* scheelite-type zirconium(IV) silicate, (001) face, film thickness 8.0 Å: GGA-PBE electron affinity 3.36 eV
* boron nitride, silicon on the boron site in a sheet, 1 of 16 replaced: GGA-PBE ionization energy 4.56 eV
* ordered Ge0.7Si0.3 (Cm), phosphorus on the silicon site (next to 3 Ge and 1 Si), 1 of 9 replaced: PET-MAD-S 1.6 (machine-learned potential) substitution energy 0.34 eV
* Zr4InGa (P-6m2): MACE-MPA-0 (machine-learned potential) bulk modulus 102 GPa
* Ni3Si (P4/mmm), under +2% of biaxial strain in the (001) plane: MS2 density of states within about 0.4 eV of the Fermi level 0.556 states/eV per atom
* HfSnO4 (I41/amd), antimony on the hafnium site, 1 of 4 replaced: GGA-PBE (remark: doubtful) net spin moment of the cell 0.109 μB, largest spin moment on one atom 0.017 μB
* Ba2MgB6O12 (R-3): GGA-PBE lattice constant a 7.151 Å, lattice constant c 17.07 Å; vs experiment: a = 7.094, c = 16.721 Å (293 K, diffraction)
* molybdenum(IV) telluride, antimony on the tellurium site in a sheet, x_Sb = 7.14%: GGA-PBEsol height between the outermost atoms 3.804 Å, mean distance from the doped site to its 3 nearest neighbours 2.764 Å, change in area per atom -1.155 %
* monostrontium ruthenate (Pnma), (001) face, film thickness 5.5 Å: r²SCAN (remark: doubtful: it includes the strain energy of another functional's geometry) surface energy 1.24 J/m2
* Sc2O2Se (I4/mmm), neutral missing scandium atom, supercell of 45 atoms: GGA-PBEsol theoretical widest gap near the Fermi level 1.546 eV, theoretical gap between filled and empty levels 0.000 eV
* YVS6 (Pm), 2D sheet, 1-layer slab: rVV10 density of states within about 0.2 eV of the Fermi level 0.301 states/eV per atom
* Sc2AlN3 (Immm), (010) face, film thickness 8.9 Å: GGA-PBE theoretical band gap 0.69 eV
* rutile iridium(IV) oxide, (100) face, film thickness 6.8 Å: MACE-MPA-0 (machine-learned potential) surface energy 1.70 J/m2
* NbWCN (Pmm2), -4.5% biaxial strain in the (010) plane, indexed on the ordered cell: r²SCAN density of states within about 0.4 eV of the Fermi level 0.129 states/eV per atom
* ordered In0.4Ga0.2Al0.4As (R3m), (11-20) face, film thickness 4.1 Å: MACE-MPA-0 (machine-learned potential) surface energy 0.47 J/m2
* ordered Hf0.5Ti0.5Si, (100)-oriented film, film thickness ~7 Å, plane indexed on the ordered lattice, Zr replacing the outermost Ti atoms: GGA-PBEsol mean distance to the nearest neighbour 2.499 Å, height between the outermost atoms 5.717 Å, distance from a replaced site to the nearest atom of the rest of the film 2.608 Å
* bismuth orthophosphate (Cmcm), (001) face, film thickness 10.8 Å: HSE06@PBE electron affinity 2.95 eV
* Ca2Mg2OF6 (Pmmn): DFT-LDA mean electron effective mass 0.50 m_e
* wurtzite AlN (P63mc), (10-10) surface, 8.1 Å film: HSE06@PBE electron affinity 2.73 eV; vs experiment: AlN (wurtzite, P63mc): electron affinity 1.9 eV (298 K)
* VMn3O8 (R-3m), 2D sheet, 2L: PBE+D3(BJ) density of states within about 0.2 eV of the Fermi level 0.291 states/eV per atom, spin polarisation near the Fermi level 63.68 %, largest spin moment on one atom 2.885 μB
* trisilicon tetranitride, (0001)-oriented film, thickness of about 7 Å, with substitution of the outermost N by P: HSE06@PBE theoretical smallest direct gap 3.080 eV
* CsCd4As3 (R-3m), neutral missing cadmium atom (4-fold site), supercell of 32 atoms: r²SCAN density of states within about 0.4 eV of the Fermi level 0.331 states/eV per atom
* TlSbO2 (P4mm), Zn substituting for Tl, under -2.25% of biaxial strain in the (001) plane (on the ordered crystal's own axes), 12.5% Zn: optB88-vdW net spin moment of the cell 1 μB, largest spin moment on one atom 0.314 μB
* SiC (P3m1), (11-20) surface, 7.7 Å film: GGA-PBEsol work function 5.01 eV; vs experiment: SiC (phase not stated): work function 3.5 eV (apparent (Richardson) work function, thermionic emission)
* C (R-3), (10-11) surface, 10.2 Å film, hydrogen-capped: GGA-PBEsol surface energy relative to the bulk and H2 molecules -1.591 J/m²
* HgZn5S3Se3 (P3m1): HSE theoretical widest gap near the Fermi level 1.932 eV, theoretical gap between filled and empty levels 1.932 eV
* ordered SrCaSi0.5Ge0.5 (Pmn21), (100) face, film thickness 4.9 Å: GGA-PBEsol work function 2.11 eV
* InGaO3 (R32), N substituting for O (next to 2 Ga and 2 In), 16.7% N: revPBE net spin moment of the cell 1 μB, largest spin moment on one atom 0.726 μB
* 3R-niobium(IV) sulfide, 2D sheet, 3L: LDA (VWN) density of states within about 0.2 eV of the Fermi level 0.847 states/eV per atom
* ScAlIn2O6 (R3), Sn substituting for Al, 1 in 4: DFT-LDA theoretical widest gap near the Fermi level 2.265 eV, theoretical gap between filled and empty levels 0.000 eV
* A-lanthanum sesquioxide, strontium on the lanthanum site, x_Sr = 16.7%: GGA-PBEsol lattice constant a 3.917 Å, lattice constant c 6.046 Å, mean distance from the doped site to its 7 nearest neighbours 2.593 Å, change in volume per atom 0.654 %
* hexagonal PrH3O3: r²SCAN largest spin moment on one atom 1.840 μB